{"compound": "Al4Se3Te3", "space_group": "P2/m", "system": "-0.5% biaxial strain in the (001) plane", "method": "PBE+D3(BJ)", "V/N [Å³/atom]": 23.9}
{"compound": "InGa2As3", "space_group": "#156", "system": "-0.8% (10-10) biaxial strain", "method": "PBEsol+D4", "V/N [Å³/atom]": 23.7}
{"compound": "ordered In0.5Ga0.5AlO3", "space_group": "#146", "system": "-1% strain applied along the [0001] axis", "method": "r²SCAN+D3(BJ)", "V/N [Å³/atom]": 9.6}
{"compound": "Ta3VO10", "space_group": "#6", "system": "at 6 gigapascals", "method": "MACE-MPA-0+D3(BJ) (machine-learned potential)", "V/N [Å³/atom]": 11.6}
{"compound": "MoCoSi", "space_group": "Amm2", "system": "+0.5% uniaxial strain along [001]", "method": "PBEsol", "V/N [Å³/atom]": 12.0}
{"compound": "t-Te", "observed": "volume = 33.99 Å³/atom (diffraction)", "method": "PBEsol", "V/N [Å³/atom]": 32.1}
{"compound": "IrAl3", "space_group": "#166", "method": "r2SCAN", "V/N [Å³/atom]": 15.1}
{"compound": "WSe3", "space_group": "P6/mmm", "method": "PBE", "V/N [Å³/atom]": 32.8}
{"compound": "Al3GaO6", "space_group": "R3", "method": "MACE-MPA-0 (machine-learned potential)", "V/N [Å³/atom]": 9.0}
{"compound": "Al3As2Sb", "space_group": "P3m1", "method": "PBE+D3(BJ)", "V/N [Å³/atom]": 24.8}
{"compound": "LaScO3", "space_group": "#156", "system": "at 8 gigapascals", "observed": "LaScO3 (Pnma) at ambient pressure: volume = 13.31 Å³/atom (diffraction)", "method": "SevenNet-l3i5+D3(BJ) (machine-learned potential)", "V/N [Å³/atom]": 13.0}
{"compound": "ordered Sc0.8Al0.2N", "space_group": "#12", "system": "-1% (010) biaxial strain", "method": "PET-OMat-S (machine-learned potential)", "V/N [Å³/atom]": 10.8}
{"compound": "Hf2TiVO8", "space_group": "#8", "system": "+3.6% (001) biaxial strain", "method": "MACE-MPA-0+D3(BJ) (machine-learned potential)", "V/N [Å³/atom]": 14.0}
{"compound": "Mg5Cd2O7", "space_group": "#166", "method": "PBEsol", "V/N [Å³/atom]": 10.4}
{"compound": "HfTa3Si4", "space_group": "Pmmm", "method": "PBEsol", "V/N [Å³/atom]": 15.8}
{"compound": "NiPd2Zn", "space_group": "#123", "method": "AM05", "V/N [Å³/atom]": 13.0}
{"compound": "NbP", "space_group": "Fm-3m", "method": "PBE", "V/N [Å³/atom]": 16.3}
{"compound": "Si-I", "observed": "volume = 20.02 Å³/atom (diffraction)", "method": "LDA", "V/N [Å³/atom]": 19.8}
{"compound": "ordered Sr0.5Ca0.5Cd2P2", "space_group": "#12", "method": "PBEsol", "V/N [Å³/atom]": 22.4}
{"compound": "Ag2PdH4", "space_group": "#139", "method": "PET-OMat-S (machine-learned potential)", "V/N [Å³/atom]": 10.7}
{"compound": "rock-salt SnSe", "space_group": "#225", "observed": "volume = 27.27 Å³/atom (diffraction)", "method": "LDA", "V/N [Å³/atom]": 25.5}
{"compound": "ordered MgSn0.5Ge0.5O3", "space_group": "#146", "system": "+2% (11-20) biaxial strain", "method": "rigid-ion Morse (force field)", "V/N [Å³/atom]": 10.7}
{"compound": "6H-SiC", "space_group": "P63mc", "system": "+1.6% biaxial strain in the (0001) plane", "observed": "unstrained SiC (6-layer polytype, P63mc): volume = 10.36 Å³/atom (diffraction)", "method": "Vashishta (force field)", "V/N [Å³/atom]": 10.5}
{"compound": "Ca6MgTl", "space_group": "#166", "system": "-3% (0001) biaxial strain", "method": "PBEsol", "V/N [Å³/atom]": 31.6}
{"compound": "Na2CdSnSe4", "space_group": "#12", "system": "-0.75% (010) biaxial strain", "method": "LDA", "V/N [Å³/atom]": 22.8}
{"compound": "SnC", "space_group": "P63mc", "method": "revTPSS", "V/N [Å³/atom]": 16.2}
{"compound": "InGaAlN3", "space_group": "#156", "system": "+1.2% strain applied along the [0001] axis", "method": "PBEsol", "V/N [Å³/atom]": 12.5}
{"compound": "Pb2ZrSnO6", "space_group": "#160", "system": "-1.6% (0001) biaxial strain", "method": "MACE-MPA-0 (machine-learned potential)", "V/N [Å³/atom]": 14.5}
{"compound": "CrMoO6", "space_group": "#123", "method": "PBEsol", "V/N [Å³/atom]": 12.6}
{"compound": "Ni4As3Bi", "space_group": "#25", "system": "-0.5% strain applied along the [100] axis", "method": "PBE", "V/N [Å³/atom]": 15.9}
{"compound": "CoGe2", "space_group": "#64", "system": "+1% strain applied along the [010] axis", "method": "PBEsol", "V/N [Å³/atom]": 14.1}
{"compound": "Ti6AlSiC4", "space_group": "#187", "method": "MACE-MPA-0 (machine-learned potential)", "V/N [Å³/atom]": 12.4}